Computed values

* tetragonal Zn5S2SeTe2 (I-4m2, #119): r²SCAN+SOC calculated smallest direct gap 1.284 eV
* MgAg2GeO4 (I-4): HISS calculated smallest direct gap 3.095 eV
* trigonal BTe (P-3m1, #164): PBEsol0 calculated smallest direct gap 3.913 eV
* monoclinic SrH2PbO2BrCl (Cm, #8), +3% uniaxial strain along [100], other dimensions held: HSE06 calculated smallest direct gap 4.375 eV
* Ga2AlBN4 (P-42m), +0.75% biaxial strain in the (001) plane: HSE06 calculated smallest direct gap 4.236 eV
* tetragonal K2InGaS4 (I-4, #82): SCAN0 calculated smallest direct gap 4.200 eV
* triclinic NaAgHgSiSeTe3 (P1, #1): HSEsol calculated smallest direct gap 1.204 eV
* RbLi2Sb (Fm-3m): HSE06 calculated smallest direct gap 2.125 eV, harmonic mean of the directional hole effective masses 0.241 m0, second-order elastic constant C11 60.09 GPa, second-order elastic constant C12 7.21 GPa, second-order elastic constant C44 -1.95 GPa
* monoclinic YGaSe2 (Pm, #6): HISS calculated smallest direct gap 1.239 eV
* tetragonal NaLiGa2Se4 (I-4, #82): DD-RSH-CAM calculated smallest direct gap 3.674 eV
* tetragonal CdZn2S3 (I-4m2, #119): MN12-L calculated smallest direct gap 1.981 eV
* orthorhombic Ge2N2O (Cmc21, #36), +1% uniaxial strain along [010]: revPBE0 calculated smallest direct gap 5.338 eV
* tetragonal Al4PAs2Sb (P-42m, #111): AM05 calculated smallest direct gap 0.561 eV
* rhombohedral Sn2SeS3 (R-3m, #166), +2.4% biaxial strain in the (0001) plane: WC calculated smallest direct gap 0.671 eV
* CdBeSeTe (P3m1): revM06 calculated smallest direct gap 2.818 eV
* cubic ZnO2 (Pa-3, #205): r²SCAN+D4 calculated smallest direct gap 3.041 eV
* hexagonal ZnTe (P6422, #181), +4.5% shear strain between [0001] and [1-100]: HSE06 calculated smallest direct gap 1.260 eV, strain-induced change in total energy 4.978 meV/atom, shearing stress (τ) 1.353 GPa [lab value: unstrained ZnTe (F-43m): band gap = 2.3 eV (bulk)]
* hexagonal MoN2 (P-6m2, #187), at 16 GPa: PBEsol calculated smallest direct gap 1.412 eV
* trigonal SnPt2S4Se2 (P3m1, #156), -1.5% uniaxial strain along [1-100]: LDA calculated smallest direct gap 0.930 eV
* tetragonal Cs2TlVSe4 (I-42m, #121), -0.75% uniaxial strain along [110]: HSE06 calculated smallest direct gap 2.582 eV
* La2Zn2AsSbO2 (P4mm), +2.4% biaxial strain in the (001) plane, other dimensions held: r²SCAN calculated smallest direct gap 0.361 eV
* monoclinic CH2ClF (P21, #4), at 1 GPa: DD-PBE0 calculated smallest direct gap 10.68 eV
* rhombohedral CdGaAsS (R3m, #160), +2% biaxial strain in the (0001) plane: HSE06 calculated smallest direct gap 1.266 eV
* Ag3SO4F (P-43m), -1% uniaxial strain along [110]: HSE06 calculated smallest direct gap 3.768 eV, strain-induced change in total energy 0.093 meV/atom, uniaxial stress σ (positive in tension) -0.214 GPa
* β-InSe, -1% uniaxial strain along [1-100]: HSE06+D3 calculated smallest direct gap 1.344 eV, strain-induced change in total energy 0.607 meV/atom, uniaxial stress σ (positive in tension) -0.613 GPa [lab value: unstrained InSe (P63/mmc): band gap = 1.34 eV (12 K, photoluminescence)]
* Al5C3N (P63mc), +3% biaxial strain in the (10-10) plane: HSE12s calculated smallest direct gap 2.423 eV
* chalcopyrite MgSiAs2 (I-42d, #122), +0.8% biaxial strain in the (100) plane: HSE06 calculated smallest direct gap 1.892 eV [lab value: unstrained MgSiAs2 (I-42d): band gap = 1.83 eV]
* rhombohedral Li3AgCl4 (R3m, #160), +2% biaxial strain in the (0001) plane, other dimensions held: evGW@r²SCAN calculated smallest direct gap 6.000 eV
* tetragonal Ga3P2Sb (I-4m2, #119), +2.4% biaxial strain in the (001) plane: PBEsol calculated smallest direct gap 0.354 eV [lab value: Ga3P2Sb (alloy, F-43m): band gap = 1.7 eV (film, spectroscopic ellipsometry)]
* Ga2AlN3 (P3m1): B1WC calculated smallest direct gap 3.539 eV [lab value: Ga2AlN3 (alloy, P63mc): band gap = 4.09 eV (film, photoluminescence peak)]
* monoclinic BePb2Sn3Te6 (C2/m, #12): HSE06 calculated smallest direct gap 0.505 eV
* tetragonal Sr4Sb2O (I4mm, #107), on the lattice of Sr4Bi2O: HSE06 calculated smallest direct gap 1.734 eV